DFT results

Crystal & experiment & Functional & Volume [Å³/atom] \\
\hline
Heusler SnNi$_2$Nb & volume 14.58 Å³/atom (diffraction) & DFT-r2SCAN & 14.5 \\